According to DFT (PBEsol), monoclinic RuV2NbO8 (Cm) (+2.25% strain along [001], no Poisson relaxation) has a ⟨dNN⟩ of 1.840 angstrom, a minimum first-shell coordination distance d_min of Nb of 1.797 angstrom and a largest Nb–ligand distance in the first coordination shell of 2.266 angstrom.
According to r2SCAN meta-GGA, CuAu-ordered InGaSb2 (P-4m2) has an elastic stiffness constant C44 of 34.30 GPa, a Poisson's ratio νH in the Hill approximation of 0.260, a Vickers hardness (empirical model) of 4.058 GPa, a vL (polycrystal) of 3.863 km s⁻¹, a transverse wave speed cT in a polycrystalline solid of 2.199 km s⁻¹ and a Debye temperature from elastic constants of 229.3 K.
According to r2SCAN meta-GGA, InAlSb2 (R3m) (-3% uniaxial strain along [0001]) has a theoretical minimum direct band gap of 0.802 eV.
According to DFT (PBE), Ti2PtPdSi4 (Pm) (-1.2% biaxial strain in the (100) plane) has a largest Ti–ligand distance in the first coordination shell of 3.042 angstrom and a strain perpendicular to the (100) plane of 2.043 %.
At the SevenNet-l3i5 (machine-learned potential) level, hexagonal CdGa2SiO6 (P-6m2) shows an E_form of -1.48 eV per atom.
At the DFT-LDA level, rhombohedral GaBAs2 (R3m) shows a mean atomic volume of 17.9 Å^3/atom.
At the DFT (PBE) level, orthorhombic La2Fe3Ge5 (Ibam) shows a net magnetization of 0.35 Bohr magnetons per atom.
At the PET-MAD-S 1.6 (machine-learned potential) level, CuAu-I ordered InGaAs2 (P-4m2) (biaxial ε∥ = -1.5%, (001) plane) shows a strain-induced change in total energy of 3.106 meV per atom and an average of the two in-plane principal stresses (tension taken as positive) of -1.324 GPa.
According to DFT (PBEsol), Ge2SnSe2Te (Imm2) has a density of 6.118 g/cm³, a ⟨dNN⟩ of 2.768 angstrom, an a-axis length of 4.083 angstrom, a b of 5.824 angstrom, a lattice constant c of 12.54 angstrom and a ⟨dNN⟩ (Ge site, 6-fold coordination) of 2.892 angstrom.
At the r2SCAN meta-GGA level, VWO5 (Pmn21) (+2.4% biaxial strain in the (001) plane) shows a theoretical electronic band gap of 0.61 eV.
As measured, Mn2AlB2 (Cmmm) has a volume of 9.35 Å³/atom (diffraction). At the PET-OMat-S (machine-learned potential) level, Mn2AlB2 MAB phase shows a mean atomic volume of 9.0 Å^3/atom.
According to DFT (PBE), L12 PtNi3 (Pm-3m) (in the PtCu3 lattice) has a D(E) averaged from about 0.2 eV below to about 0.2 eV above EF of 1.703 states/eV per atom, a Fermi-surface average of vF of 2.418 10⁵ m/s, a spin polarization near EF of -72.85 % and a largest atomic spin magnetic moment of 0.754 Bohr magnetons.
Measurements on unstrained MnTe (P63/mmc) find a volume of 25.08 Å³/atom (diffraction). According to DFT (PBE), α-MnTe (P6_3/mmc) (biaxial ε∥ = -3%, (0001) plane) (remark: doubtful) has a mean atomic volume of 23.0 Å^3/atom.
When FePt (CuAuI type, P4/mmm) is measured, the ordered moment is 2.8 μB (for Fe, 300 K, ordered, moment parallel to c, neutron diffraction). According to revTPSS, rhombohedral FePt (R-3m) has a D(E) averaged from about 0.2 eV below to about 0.2 eV above EF of 0.765 states/eV per atom, a Fermi-surface average of vF of 4.519 10⁵ m/s, a spin polarization near EF of -52.09 % and a largest atomic spin magnetic moment of 2.894 Bohr magnetons.
According to rev-vdW-DF2, WMo3S8 (Pmm2) (+1.5% biaxial strain in the (010) plane) has a CBM effective mass of 0.65 m₀.
According to rev-vdW-DF2, TaAg3 (Pm-3m) (-3% uniaxial strain along [111]) has a D(E) averaged from about 0.2 eV below to about 0.2 eV above EF of 1.893 states/eV per atom.